NiFe2TiO6 in R3 was studied in PET-OMat-S (machine-learned potential), where its volume per atom equals 10.5 Å3/atom.
rhombohedral VWZr2C4 in R-3m was studied in DFT (LDA) (remark: doubtful: it includes the strain energy of another functional's geometry), where its ΔE_f equals -0.60 eV atom⁻¹.
Within DFT-PBEsol, hexagonal CsTiI3 in P63/mmc (-1% biaxial strain in the (10-10) plane) is found to have an electronic DOS in a window of about ±0.2 eV centered on the Fermi energy of 0.716 states/eV per atom, a spin polarisation near the Fermi level of 81.51 %, a maximum atom-resolved spin moment of 1.040 μ_B, an energy relative to the unstrained structure of 0.643 meV/atom and a mean in-plane stress (negative in compression) of -0.346 GPa.
Experiment gives Ba2DyBiO6 (Fm-3m) at ambient pressure a volume of 15.81 Å³/atom (diffraction). cubic Ba2DyBiO6 in Fm-3m (at 6 GPa) was studied in PET-OMat-S (machine-learned potential), where its volume per atom equals 15.8 Å3/atom.
Within MACE-MPA-0 (machine-learned potential), tetragonal Fe2Ir4GaAl in P4/mmm (remark: without LO-TO splitting) is found to have a maximum zone-center phonon frequency (no LO-TO splitting) of 309 cm⁻¹.
Within HSE06+D3, monoclinic Sn3SiS4Se4 in P2/m (-0.75% biaxial strain in the (100) plane) is found to have an a of 6.356 Å, a unit cell dimension b of 3.621 Å, a unit-cell edge length c of 12.47 Å, a crystallographic density D_x of 4.795 g cm⁻³, a ⟨d_NN⟩ of 2.499 Å and a smallest first-neighbour distance of sulfur of 2.297 Å.
Within PET-OMat-S (machine-learned potential), tetragonal WCoNi6 in P4/mmm is found to have a bulk modulus K of 213 GPa.
Cd3Hg3S2Te4 in P3m1 was studied in vdW-DF3-opt1, where its volume per atom equals 31.7 Å3/atom.
BaPbSc4O8 in F-43m was studied in SevenNet-0 (machine-learned potential), where its bulk modulus K equals 116 GPa.
tetragonal Ca2MgGeN in P4/mmm was studied in DFT-HSE06 (remark: doubtful), where its stiffness matrix element C33 equals 146.9 GPa.
Within mBEEF, MgAgScSe3 in Cm (on the lattice of MgAgGaSe3) (remark: doubtful) is found to have a hole conductivity effective mass (directional harmonic mean) of 1.245 mₑ.
Within PET-OMat-S (machine-learned potential), hexagonal W2Cr3N5 in P-6m2 is found to have a ΔE_f of -0.43 eV atom⁻¹.